Computed values

## triclinic ordered Sc2Si0.5Ge1.5O7 in P1
M05-2X results
theoretical band gap Eg: 9.70 eV

## trigonal B3P2As in P3m1, (11-20) face, 4.9 Å film
PBEsol results
work function: 5.73 eV

## monoclinic ordered Sb2SSe0.5Te1.5 in Cm
rVV10 results
V/N: 30.1 Å^3/atom

## hexagonal K2AgCuTe2 in P-6m2, Pb_{Ag} center, 1 in 4
PBEsol results
remark: doubtful: the moment doesn't fit the electron count, so bands are partly filled on this k-mesh
total spin moment ms of the cell: 0.556 Bohr magnetons
largest local spin magnetic moment μ_spin: 0.129 Bohr magnetons

## tetragonal Ba4Ca3Mg in P4/mmm, neutral v_{Ca} center (12-fold site), 32-atom cell, from the pure elements
HSE06 results
remark: doubtful: it includes the strain energy of another functional's geometry
ΔEf: 0.56 eV

## orthorhombic ordered In0.75Ga0.25P0.75As0.25 in Amm2, Hg_{Ga} center, 1 in 4
PET-OMat-S+D3(BJ) (machine-learned potential) results
substitution energy: 1.39 eV

## tetragonal ordered CuGa0.5Al0.5Te2 in I-42m
vdW-DF-cx results
theoretical maximum gap around the Fermi energy: 0.307 eV
theoretical E_LUMO − E_HOMO: 0.307 eV
measured: CuGa0.5Al0.5Te2 (alloy, I-42d): band gap 1.42 eV (nanostructure)

## SrGaP in Pnma, (001) surface, 8.7 Å film
r²SCAN results
average nearest-neighbor distance ⟨dNN⟩: 2.671 angstrom
extent of the slab's atomic coordinates along the surface normal: 7.601 angstrom
separation of the closest pair of atoms: 2.450 angstrom